Calculated properties

Q: What does vdW-DF3-opt2 give for L12 ZrRh$_{3}$ in Pm$\bar{3}$m?
A: The isotropic modulus of rigidity is 120 GPa, the polycrystalline Young's modulus E is 305 GPa, the ν (polycrystalline) is 0.276, the elastic stiffness coefficient c$_{11}$ is 339 GPa, the elastic stiffness coefficient c$_{12}$ is 171 GPa and the elastic stiffness coefficient c$_{13}$ is 171 GPa.

In the lab, TlInSe2 (I4/mcm) shows a C11 of 42.11 GPa (single crystal, ultrasonic pulse-echo overlap), a C12 of 12.59 GPa (single crystal, ultrasonic pulse-echo overlap) and a C13 of 8.93 GPa (single crystal, ultrasonic pulse-echo overlap).
Q: What does AM05 give for tetragonal thallium indium diselenide in I4/mcm?
A: The isotropic modulus of rigidity is 13.0 GPa, the polycrystalline Young's modulus E is 33.1 GPa, the ν (polycrystalline) is 0.278, the elastic stiffness coefficient c$_{11}$ is 38.3 GPa, the elastic stiffness coefficient c$_{12}$ is 14.8 GPa and the elastic stiffness coefficient c$_{13}$ is 12.9 GPa.

Measurements on Ti2AlC (P63/mmc) find a shear modulus of 118 GPa (polycrystal, ultrasonic speeds of sound), a Young's modulus of 277 GPa (MAX phase) and a Poisson's ratio of 0.19.
Task: estimate the revPBE+D3 result for Ti$_{2}$AlC MAX phase in P6$_{3}$/mmc.
Answer: isotropic modulus of rigidity 130 GPa, polycrystalline Young's modulus E 305 GPa, ν (polycrystalline) 0.172, elastic stiffness coefficient c$_{11}$ 333 GPa, elastic stiffness coefficient c$_{12}$ 67.5 GPa and elastic stiffness coefficient c$_{13}$ 70.4 GPa

Experiment gives NaClO3 (P213) a shear modulus of 13.8 GPa (cubic, 298 K, Hill average of single-crystal constants, ultrasonic pulse), a Poisson's ratio of 0.271 (cubic, 298 K, Hill average of single-crystal constants, ultrasonic pulse), a C11 of 61.5 GPa (77 K, ultrasonic pulse superposition) and a C12 of 14.1 GPa (single crystal, 293 K, ultrasonic).
Q: What does vdW-DF3-opt2 give for cubic sodium chlorate?
A: The isotropic modulus of rigidity is 16.4 GPa, the polycrystalline Young's modulus E is 41.8 GPa, the ν (polycrystalline) is 0.277, the elastic stiffness coefficient c$_{11}$ is 60.4 GPa, the elastic stiffness coefficient c$_{12}$ is 16.6 GPa and the elastic stiffness coefficient c$_{13}$ is 16.6 GPa.

Experimentally, Hf (P63/mmc) has a shear modulus of 56 GPa (293 K), a Young's modulus of 137 GPa (A3), a Poisson's ratio of 0.289 (hcp), a C11 of 181.1 GPa (single crystal, 298 K), a C12 of 77 GPa (hexagonal, single crystal, 298 K) and a C13 of 66.1 GPa (hcp, single crystal, 298 K, contains 4.1 mass% Zr).
Q: What does optB88-vdW give for α-hafnium?
A: The isotropic modulus of rigidity is 53.5 GPa, the polycrystalline Young's modulus E is 139 GPa, the ν (polycrystalline) is 0.295, the elastic stiffness coefficient c$_{11}$ is 184 GPa, the elastic stiffness coefficient c$_{12}$ is 74.0 GPa and the elastic stiffness coefficient c$_{13}$ is 74.9 GPa.

Task: estimate the LAK result for A-lanthanum oxide.
Answer: isotropic modulus of rigidity 39.5 GPa, polycrystalline Young's modulus E 107 GPa, ν (polycrystalline) 0.349, elastic stiffness coefficient c$_{11}$ 203 GPa, elastic stiffness coefficient c$_{12}$ 119 GPa and elastic stiffness coefficient c$_{13}$ 82.1 GPa

In experiments on Be4B (P4/nmm), the shear modulus is 135 GPa (ceramic, contains BeO and BeB2 impurities, some porosity) and the Poisson's ratio is 0.094 (ceramic, 1.5% voids).
Task: estimate the r2SCAN result for tetraberyllium boride in P4/nmm.
Answer: isotropic modulus of rigidity 159 GPa, polycrystalline Young's modulus E 346 GPa, ν (polycrystalline) 0.0885, elastic stiffness coefficient c$_{11}$ 383 GPa, elastic stiffness coefficient c$_{12}$ -16.2 GPa and elastic stiffness coefficient c$_{13}$ 51.0 GPa

Q: What does LDA give for Br1 Cu1 Se3 in Pmna?
A: The isotropic modulus of rigidity is 14.7 GPa, the polycrystalline Young's modulus E is 37.5 GPa, the ν (polycrystalline) is 0.271, the elastic stiffness coefficient c$_{11}$ is 85.3 GPa, the elastic stiffness coefficient c$_{12}$ is 13.8 GPa and the elastic stiffness coefficient c$_{13}$ is 27.7 GPa.

Measurements on Ru (P63/mmc) find a shear modulus of 173 GPa (hcp), a Young's modulus of 412 GPa, a Poisson's ratio of 0.25 (hcp, 298 K, annealed), a C11 of 564 GPa (single crystal, 295 K, picosecond acoustics), a C12 of 187.4 GPa (hexagonal, single crystal, 293 K, ultrasonic) and a C13 of 168.2 GPa (hcp, single crystal, 298 K).
Q: What does vdW-DF3-opt2 give for hcp ruthenium?
A: The isotropic modulus of rigidity is 205 GPa, the polycrystalline Young's modulus E is 510 GPa, the ν (polycrystalline) is 0.243, the elastic stiffness coefficient c$_{11}$ is 597 GPa, the elastic stiffness coefficient c$_{12}$ is 194 GPa and the elastic stiffness coefficient c$_{13}$ is 182 GPa.

Experimentally, InSb (F-43m) has a shear modulus of 22.1 GPa (isotropic average of measured elastic constants), a Young's modulus of 61.9 GPa (zincblende, isotropic polycrystal average), a Poisson's ratio of 0.27 (sphalerite), a C11 of 67.2 GPa (zincblende, 298 K) and a C12 of 36.65 GPa (zincblende, single crystal, 298 K).
Task: estimate the SCAN result for zinc blende indium antimonide.
Answer: isotropic modulus of rigidity 22.3 GPa, polycrystalline Young's modulus E 57.0 GPa, ν (polycrystalline) 0.281, elastic stiffness coefficient c$_{11}$ 62.7 GPa, elastic stiffness coefficient c$_{12}$ 33.7 GPa and elastic stiffness coefficient c$_{13}$ 33.7 GPa

Experimentally, V (Im-3m) has a shear modulus of 46.7 GPa (A2), a Young's modulus of 125 GPa, a Poisson's ratio of 0.365 (bcc), a C11 of 232.4 GPa (0 K, adiabatic) and a C12 of 118.7 GPa (cubic, single crystal, 300 K).
Task: estimate the PBE result for vanadium in Im$\bar{3}$m.
Answer: isotropic modulus of rigidity 35.5 GPa, polycrystalline Young's modulus E 99.9 GPa, ν (polycrystalline) 0.409, elastic stiffness coefficient c$_{11}$ 269 GPa, elastic stiffness coefficient c$_{12}$ 141 GPa and elastic stiffness coefficient c$_{13}$ 141 GPa

In experiments on Pb5Ge3O11 (P3), the shear modulus is 23.91 GPa (trigonal, single crystal, 298 K, Hill average of single-crystal constants, adiabatic, resonance), the Poisson's ratio is 0.249 (trigonal, single crystal, 298 K, Hill average of single-crystal constants, adiabatic, ultrasonic pulse), the C11 is 67.8 GPa (298 K, ultrasonic pulse superposition), the C12 is 25.7 GPa (298 K, ultrasonic) and the C13 is 17.9 GPa (298 K, ultrasonic pulse superposition).
Q: What does B3LYP give for Pb5Ge3O11 in P3?
A: The isotropic modulus of rigidity is 19.7 GPa, the polycrystalline Young's modulus E is 47.9 GPa, the ν (polycrystalline) is 0.220, the elastic stiffness coefficient c$_{11}$ is 60.2 GPa, the elastic stiffness coefficient c$_{12}$ is 21.3 GPa and the elastic stiffness coefficient c$_{13}$ is 9.1 GPa.